Simulation summary

LaRhGe, thin (11-20)-oriented layer, ≈8-Å-thick layer with the outermost Ge substituted by Sn, indices in the ordered crystal's lattice basis by PBEsol => theoretical band gap 0.00 eV
GeP (space group R-3m) by HSE06+D3(BJ) (remark: doubtful) => theoretical band gap 0.34 eV; vs measured: GeP (C2/m): band gap = 0.9 eV
Zr3NbCu2(101) surface (space group P4/mmm), 9.3 Å thick layer by PBEsol => theoretical band gap 0.00 eV
Sr2Ta2O7 (space group C2/m) by HSE12s+SOC => theoretical band gap 6.40 eV; vs measured: Sr2Ta2O7 (Cmcm): band gap = 4.6 eV
RbMgRhCl6(11-20) surface (space group P312), 9.4 Å thick layer by HISS => theoretical band gap 3.34 eV
bct Sn(101) surface (space group I4/mmm), 10.3 Å thick layer by HSE06 => theoretical band gap 0.00 eV; vs measured: bulk Sn (α, Fd-3m): band gap = 0.0 eV (300 K)
La2O3-type U2N3 by HSEsol => theoretical band gap 0.00 eV
LaPd4In2, thin (101)-oriented layer, ≈9-Å-thick layer with the outermost In substituted by Sn, indices in the ordered crystal's lattice basis by N12 => theoretical band gap 0.00 eV
ScCoP(010) surface (space group Pnma), 5.6 Å thick layer by PBEsol => theoretical band gap 0.00 eV
CoPt(10-10) surface (space group P-3m1), 4.6 Å thick layer by PBEsol+DMFT => theoretical band gap 0.00 eV; vs measured: bulk CoPt (P4/mmm): band gap = 0 eV (metallic, no gap)
La2Co2Ge2N(010) surface (space group C2/m), 3.9 Å thick layer by HSE06 => theoretical band gap 0.00 eV
InAl3PAs3(11-20) surface (space group P3m1), 6.1 Å thick layer by HISS => theoretical band gap 1.89 eV
TiPt2, thin (010)-oriented layer, ≈8 Å thick, Pt → Ni substitution at the outermost Pt sites by r2SCAN => theoretical band gap 0.00 eV
SrPt2CuSi2 (space group P-3m1), (10-10) surface, 14.4 Å film by r²SCAN+SOC => theoretical band gap 0.00 eV
Fe4Pt5Ni (space group P4/mmm) by HSE06 => theoretical band gap 0.00 eV
TaNb2Ge2 (space group P4/mbm) by r²SCAN+SOC => theoretical band gap 0.00 eV
In2Al3P2As3(100) surface (space group C2), 18.2 Å thick layer by HISS => theoretical band gap 2.00 eV
ZnWO4, thin (001)-oriented layer, ~8 Å thick ({101} of the parent tetragonal lattice) by GW (G₀W₀@r²SCAN) => theoretical band gap 4.35 eV
Ti2Rh (space group I4/mmm), (110) surface, 4.3 Å film by HSE06 => theoretical band gap 0.00 eV; vs measured: bulk Ti2Rh (phase not stated): band gap = 0 eV (a metal, no gap)
PdZn5(010) surface (space group Amm2), 8.4 Å thick layer by HSE06 => theoretical band gap 0.00 eV
Sr3ZnIn(001) surface (space group Cmcm), 11.3 Å thick layer by PBEsol => theoretical band gap 0.00 eV
K2CdSnS4 (space group C2) by HISS => theoretical band gap 3.50 eV; vs measured: K2CdSnS4 (monoclinic): band gap = 2.2 eV
InGaTe3(010) surface (space group Cc), 6.4 Å thick layer by HSE12s => theoretical band gap 1.37 eV
rutile HfO2 by r²SCAN+D3(BJ) => theoretical band gap 4.54 eV; vs measured: HfO2 (phase not stated): band gap = 6.0 eV (gate dielectric)
AlSb (space group P42/mnm), (101) surface, 11.3 Å film by HISS+SOC => theoretical band gap 1.44 eV; vs measured: bulk AlSb (zincblende, F-43m): band gap = 1.63 eV
Sn3GeSSe7 (space group Cm), atomically thin sheet, 2-layer by HISS => theoretical band gap 1.33 eV
Y2CN2O2 (space group P-3m1), (11-20) surface, 7.4 Å film by HSE06 => theoretical band gap 4.11 eV
Rb5H3Cl2(010) surface (space group C2/m), 4.3 Å thick layer by HSE12s (remark: doubtful: the cells may differ in a second way, such as a distortion that only some of them made, so their differences needn't come from the stated change) => theoretical band gap 3.67 eV
BaThSb2 (space group R-3m) by HSE06 => theoretical band gap 0.30 eV
K2HgTe2 (space group C2/m) by PBEsol => theoretical band gap 1.52 eV
Ga4TeSe2S (space group Pm) by LDA => theoretical band gap 0.64 eV
CsRbCd2P2(11-20) surface (space group P-3m1), 8.8 Å thick layer by PBEsol => theoretical band gap 1.04 eV